DFT results

The (010) surface plane of SnGeO₄ (space group P2₁/c) (4.7 Å thick) was studied in PBE0@PBE, where its calculated minimum direct energy gap equals 4.260 eV.
A neutral Cr vacancy defect (6-fold site) in CuCrOS (space group Pm) (supercell of 32 atoms) was studied in LDA (remark: doubtful: the moment doesn't fit the electron count, so bands are partly filled on this k-mesh), where its net μ_spin per cell equals 2.388 μB and its largest single-site spin moment (m_max) equals 2.550 μB.
The (111) surface plane of awaruite (Ni₃Fe) (8.2 Å thick) was studied in PBE, where its D(E) averaged from about 0.2 eV below to about 0.2 eV above EF equals 0.873 states/eV per atom and its largest single-site spin moment (m_max) equals 2.955 μB.
Al substituting for Si in PdNiGeSi (space group Pmn2₁) (sublattice concentration 1/8) was studied in SevenNet-0 (machine-learned potential) (remark: doubtful: it relaxed to a cell whose proportions differ from the given one's by over 8%), where its substitution energy equals -0.36 eV.
Experiment gives Ga2PAs (alloy, F-43m) a band gap of 2.0 eV (300 K). Within PBE, Ga₂PAs (space group C2/m) is found to have a calculated E_gap of 0.46 eV.
Al6AsP2Sb3 (space group Cm) was studied in PW91, where its directional harmonic mean hole mass ⟨1/mh*⟩⁻¹ equals 0.218 m₀.
Within r²SCAN+D3(BJ), a sheet of Mo₄S₅SeTe₂ (space group Cm) (1 layer thick) (remark: doubtful) is found to have an ionization energy of 5.23 eV.
A neutral Sn-on-S antisite (next to 3 Ta) in TaSnS4 (space group P-3m1) (24-atom cell) was studied in r²SCAN+D3(BJ), where its average outward displacement of the defect's nearest neighbors equals 0.270 angstrom and its maximum host-atom displacement Δr_max equals 0.355 angstrom.